Simulation summary

Ge3Si7 [R3m] (biaxial ε_∥ = +0.75%, (0001) plane) was studied in GFN1-xTB (tight binding), where its calculated band-gap energy equals 0.45 eV. Measurements on Si0.70Ge0.30 (alloy, amorphous) find an optical gap of 1.5 eV (film, hydrogenated (a-Si1-xGex:H)).
Within HSE06, PbMg4SeTe4 [I4/mmm] (at 2 GPa) is found to have a calculated band-gap energy of 0.90 eV.
YMgPd6 [P4/mmm] was studied in r2SCAN, where its calculated band-gap energy equals 0.00 eV.
Within rVV10, PtS2Se2Ti [P-3m1] (pressurized to 1.5 GPa) is found to have a calculated band-gap energy of 0.00 eV.
As2BaBe2 [I4/mmm] was studied in HSE12, where its calculated band-gap energy equals 0.94 eV.
Cd5Se3Te2 [R3m] was studied in HSEsol+SOC, where its calculated band-gap energy equals 0.56 eV. Experiment gives CdSe0.6Te0.4 (hexagonal, P63mc) a band gap of 1.55 eV (film, optical absorption).
Within PBEsol, pyrite-type GeN2 is found to have a calculated band-gap energy of 2.35 eV.
Within HSE06, ZrMo3Se2Te6 [P3m1] is found to have a calculated band-gap energy of 0.00 eV.
CsI6InTlY [R3] was studied in evGW0@r2SCAN, where its calculated band-gap energy equals 4.49 eV.
Within PBEsol+D3(BJ), wurtzite cadmium selenide [P63mc] is found to have a calculated band-gap energy of 0.60 eV. Experiment gives it a band gap of 1.74 eV (α, 298 K).
Within B1WC, nitrogen (N) [Cmcm] is found to have a calculated band-gap energy of 9.18 eV. Measurements on N2 (Pa-3) find an optical gap of 8.5 eV (film, 6 K, VUV absorption).
Within PBEsol, 27R-silicon carbide (biaxial ε_∥ = +1.6%, (0001) plane) is found to have a calculated band-gap energy of 1.82 eV. Experimentally, unstrained SiC (phase not stated) has a band gap of 2.3 eV (298 K, one of two polymorphs).
Within HSE06, Cs3AuI2 [I4/mmm] is found to have a calculated band-gap energy of 3.39 eV.
BaO6SnTe [P-6c2] was studied in DD-r2SCANH, where its calculated band-gap energy equals 6.08 eV.
Ba3S7Ti2 [I4/mmm] was studied in HSE06 (remark: doubtful), where its calculated band-gap energy equals 0.62 eV.
Al2IrPt2 [C2/m] was studied in AM05, where its calculated band-gap energy equals 0.00 eV.